{"formula": "monoclinic PtCu2Al2(001) surface", "sg": "C2/m", "case": "thickness t = 13.4 Å", "xc": "PBEsol", "density of states within about 0.2 eV of the Fermi level [states/eV per atom]": 0.294}
{"formula": "Sc4AlN5", "sg": "Immm", "case": "(010) surface, 6.7 Å film", "xc": "PBEsol", "ionization energy [eV]": 3.71}
{"formula": "trigonal Ge3Si5", "sg": "P3m1", "case": "Al replacing Ge (Al_Ge) (site 3 of 3), 1 out of 12", "xc": "PBEsol", "substitution energy [eV]": 0.60}
{"formula": "Ni2InSb", "sg": "Pmn21", "xc": "PET-OMat-S (machine-learned potential)", "lowest optical phonon at the zone centre (negative if imaginary) [cm⁻¹]": 76.98}
{"formula": "SnPt2S2Te4", "case": "ultrathin sheet", "xc": "MACE-MPA-0+D3(BJ) (machine-learned potential)", "formation energy [eV/atom]": -0.20}
{"formula": "orthorhombic SrCl2 (strontium dichloride)", "sg": "Pnnm", "case": "(100)-oriented surface, thickness t = 9.9 Å", "xc": "r2SCAN", "mean distance to the nearest neighbour [Å]": 2.847, "distance between the film's outermost nuclei [Å]": 8.780, "shortest distance between two atoms [Å]": 2.813}
{"formula": "trigonal In2GaAs3(11-20) surface", "sg": "P3m1", "case": "thickness t = 8.6 Å", "xc": "PET-OMAD-S (machine-learned potential)", "surface energy [J/m2]": 0.51}
{"formula": "monoclinic TiSnS4", "sg": "C2/m", "case": "ultrathin sheet, 3-layer stack", "xc": "PBE+D3(BJ)", "remark": "doubtful", "work function [eV]": 6.33}
{"formula": "IrPt", "case": "(010) film, about 8 Å thick, with Co for the outermost Ir", "xc": "PBEsol", "density of states within about 0.2 eV of the Fermi level [states/eV per atom]": 1.495, "spin polarisation near the Fermi level [%]": -16.83, "largest spin moment on one atom [μB]": 2.010}
{"formula": "monoclinic ZnSnO3 (zinc tin trioxide)", "sg": "C2/m", "case": "N replacing O (N_O) (next to 2 Sn and 1 Zn), 16.7% N substitution", "xc": "PBEsol", "net spin moment of the cell [μB]": 1, "largest spin moment on one atom [μB]": 0.522}
{"formula": "orthorhombic Ga5P2As3(100) surface", "sg": "Imm2", "case": "thickness t = 5.9 Å", "xc": "HSE06@PBE", "theoretical smallest direct gap [eV]": 1.177, "experiment": "bulk GaAs0.6P0.4 (alloy, F-43m): band gap 1.91 eV (300 K)"}
{"formula": "AlN (aluminium nitride)", "case": "(001)-oriented film, thickness ≈ 8 Å, In substituted for the outermost Al", "xc": "revPBE", "ionization energy [eV]": 1.65}
{"formula": "ZnHfSb2", "sg": "R3m", "case": "(11-20) surface, 4.5 Å film", "xc": "PBE", "ionization energy [eV]": 4.97}
{"formula": "rhombohedral Hg2AsI", "sg": "R3m", "xc": "LDA", "volume [Å³/atom]": 31.7}
{"formula": "triclinic HfNF(001) surface", "sg": "P-1", "case": "thickness t = 5.3 Å", "xc": "PBE", "surface energy [J/m2]": 1.14}
{"formula": "Na2S", "case": "(111) film, about 11 Å thick, with Ag for the outermost Na", "xc": "PBEsol", "mean distance to the nearest neighbour [Å]": 2.750, "height between the outermost atoms [Å]": 8.170, "distance from a replaced site to the nearest atom of the rest of the film [Å]": 2.677}
{"formula": "half-Heusler HfCoBi", "case": "Fe replacing Co (Fe_Co), 1 out of 8", "xc": "BLYP", "net spin moment of the cell [μB]": 1, "largest spin moment on one atom [μB]": 1.033}
{"formula": "hexagonal trisodium phosphide(0001) surface", "sg": "P6_3/mmc", "case": "thickness t = 17.5 Å", "xc": "PBEsol", "mean distance to the nearest neighbour [Å]": 2.876, "distance between the film's outermost nuclei [Å]": 16.00, "shortest distance between two atoms [Å]": 2.844}
{"formula": "Li2PdAl", "sg": "F-43m", "case": "(110) surface, 6.5 Å film", "xc": "r2SCAN", "remark": "doubtful: it includes the strain energy of another functional's geometry", "surface energy [J/m2]": 1.02}
{"formula": "triclinic Hf2SnS6", "sg": "P-1", "xc": "r2SCAN+D3(BJ)", "lattice constant a [Å]": 3.626, "lattice constant b [Å]": 5.910, "lattice constant c [Å]": 9.667, "density [g/cm³]": 5.452, "mean distance to the nearest neighbour [Å]": 2.520, "mean distance from Sn to its 6 nearest neighbours [Å]": 2.568}
{"formula": "Hf2ZrC3", "sg": "C2/m", "xc": "PBEsol", "volume [Å³/atom]": 12.4}
{"formula": "orthorhombic Ga2AlN3", "sg": "Imm2", "xc": "PBE", "volume [Å³/atom]": 11.4}
{"formula": "mohite (dicopper tin trisulfide)", "case": "(010)-oriented surface, thickness t = 17.4 Å", "xc": "PBE", "ionization energy [eV]": 4.91, "experiment": "Cu2SnS3 (Cc): ionisation energy 5.18 eV (powder, photoemission yield spectroscopy)"}
{"formula": "hexagonal SnSi3", "sg": "P-6m2", "xc": "r2SCAN", "remark": "doubtful: the k-mesh, or the interpolation on it, may be too coarse", "density of states within about 0.4 eV of the Fermi level [states/eV per atom]": 0.077}
{"formula": "AlB2-type hafnium diboride(11-20) surface", "sg": "P6/mmm", "case": "thickness t = 7.8 Å", "xc": "r2SCAN", "surface energy [J/m2]": 3.74}
{"formula": "orthorhombic SiGe(001) surface", "sg": "Pmma", "case": "16.8 Å thick hydrogen-passivated film", "xc": "vdW-DF2", "ionization energy [eV]": 5.01}
{"formula": "B2 MgAu", "case": "neutral Mg antisite on the Au site (Mg_Au), 32-atom simulation cell, Mg-rich chemical potentials", "xc": "PBE+D3", "remark": "doubtful: it includes the strain energy of another functional's geometry", "formation energy [eV]": -0.60}
{"formula": "monoclinic WMoS3Se", "sg": "Cm", "case": "ultrathin sheet, 2-layer stack", "xc": "LDA", "hole mass (harmonic mean over directions) [m_e]": 1.179}
{"formula": "rhombohedral HfNbC2", "sg": "R-3m", "xc": "PET-OMAD-S (machine-learned potential)", "formation energy [eV/atom]": -0.86}
{"formula": "GeSiCSn", "sg": "R3m", "case": "(11-20) surface, 7.5 Å film", "xc": "PBEsol", "electron affinity [eV]": 4.42}
{"formula": "Ni2GeSi", "case": "(100)-oriented film, thickness ≈ 9 Å, Pd substituted for the outermost Ge", "xc": "PBE", "work function [eV]": 4.84}
{"formula": "BP (boron monophosphide)", "case": "Si replacing B (Si_B) in a sheet, 1 out of 16", "xc": "PBE", "electron affinity [eV]": 4.66}